DFT results

orthorhombic CdInCrS<sub>4</sub> in Imma, no. 74 by r²SCAN => calculated minimum vertical gap between the valence and conduction bands 1.79 eV
Li5AlS4 in Pmmn by r²SCAN => m<sub>e</sub>* 0.46 m0
triclinic C<sub>10</sub>H<sub>22</sub>Br<sub>2</sub>N<sub>4</sub>O<sub>2</sub> in P-1, no. 2 by r²SCAN+rVV10 => volume 8.8 Å³ per atom [measured: volume = 9.05 Å³/atom (112 K, diffraction)]
monoclinic C<sub>12</sub>H<sub>15</sub>NO in P2<sub>1</sub>, no. 4 by r²SCAN+rVV10 => elastic stiffness C46 -0.7 GPa